compound; space group; case; method; remark; result; expt.
NbV; Pm3̄m, no. 221; in the NbW lattice; PBE+SOC; -; computed bandgap 0.0 eV; -
Zr₃GeO₈; I4̄2m, no. 121; -; PBE; -; atomic volume 11 Å3/atom; volume 10.91 Å³/atom (diffraction)
Bi₂Se₃O₁₀; C2/c, no. 15; -2.4% biaxial strain parallel to (001); PBE; -; "strain energy per atom 3.893 meV atom⁻¹; ⟨σ_∥⟩ (tension positive) -1.383 GPa"; -
CoRuGeSi; Pm, no. 6; -; PET-OMat-S (machine-learned potential); -; atomic volume 14 Å3/atom; -
Cu₂ZnSnO₄; P3̄m1, no. 164; ε_biax = -2.4% in the (0001) plane, all other strains zero; PBE; doubtful: the smearing may have much effect on the result; "electronic density of states near the Fermi level (within about 0.2 eV) 0.547 states/eV per atom; maximum spin magnetic moment on a single atom 0.002 Bohr magnetons"; -
BN; P-6m2; +1.5% shear strain between [1-100] and [0001]; vdW-DF-cx; -; computed bandgap 4.1 eV; unstrained BN (P-6m2): optical gap 6.04 eV (deep-UV cryogenic micro-photoluminescence of the exciton)
ZrVN₂; R3̄m, no. 166; -; r2SCAN+rVV10; -; "electronic density of states near the Fermi level (within about 0.2 eV) 0.487 states/eV per atom; ⟨v_F⟩ 4.278 10⁵ m/s"; -
D019 Ti₃Sn; P6₃/mmc, no. 194; +4.5% shear deformation between [112̄0] and [0001]; PBEsol; -; "⟨d_NN⟩ 2.808 angstrom; shortest Ti–neighbor distance in the first coordination shell 2.776 angstrom; maximum distance from Ti to its first-shell neighbors 2.975 angstrom"; -
LaFeO₃; Pm3̄m, no. 221; in the LaAlO₃ lattice; PBEsol; -; "⟨d_NN⟩ 2.042 angstrom; average distance from the Fe site to its 6 nearest neighbors 1.886 angstrom"; -
LaOH; Fddd; at 9 GPa; r2SCAN+SOC; -; harmonic mean of the directional hole effective masses 1.212 m₀; -
wurtzite InSb; -; -; PET-OMAD-S+D3(BJ) (machine-learned potential); -; atomic volume 33 Å3/atom; InSb (F-43m): volume 34.12 Å³/atom (diffraction)
LiAuO; I4/mmm, no. 139; in the LiAgO lattice; HSE06; -; computed bandgap 2.0 eV; -
Sn₃Ge₃N₈; R3, no. 146; -; vdW-DF-C09; -; electron effective mass 0.20 m₀; -
ZrVC₂; P4/mmm, no. 123; +3% biaxial strain parallel to (001); PBEsol; -; atomic volume 11 Å3/atom; -
SiGe; Cc; -; Tersoff (force field); -; atomic volume 21 Å3/atom; -
Ga₃AlPAs₃; Cm, no. 8; ε_biax = +2.4% in the (010) plane, all other strains zero; r2SCAN; -; computed bandgap 1.0 eV; -
MoGe₂; Pnma, no. 62; uniaxial [001] strain of +3%; PBE; -; "electronic density of states near the Fermi level (within about 0.4 eV) 0.173 states/eV per atom; strain energy per atom 12.00 meV atom⁻¹; uniaxial stress (tension positive) 7.833 GPa"; -
WMoN2; Pmm2; -2% biaxial strain in the (100) plane; PBEsol; -; atomic volume 10 Å3/atom; -
Na₃RbF₄; Imma, no. 74; Imma-ordered, unlike-pair fraction 50%; SevenNet-0 (machine-learned potential); -; atomic volume 16 Å3/atom; -
MgZn7O8; R3m; -1.5% biaxial strain in the (10-10) plane, other dimensions held; LDA; -; harmonic mean of the directional hole effective masses 0.473 m₀; -
WMoSe2Te2; P-6m2; -; optB88-vdW; -; computed bandgap 0.3 eV; -
ZrNbCN; P4/mmm, no. 123; uniaxial [001] strain of -1.5%; r2SCAN; -; lowest zone-center optical phonon frequency (negative if imaginary) 197.9 cm-1; -
anatase HfO₂; I4₁/amd, no. 141; -; rVV10; -; atomic volume 14 Å3/atom; HfO2 (P21/c): volume 11.53 Å³/atom (diffraction)
Gd2CuO4; I4/mmm; -1% uniaxial strain along [110]; PBEsol; -; atomic volume 12 Å3/atom; unstrained Gd2CuO4 (I4/mmm): volume 12.75 Å³/atom (diffraction)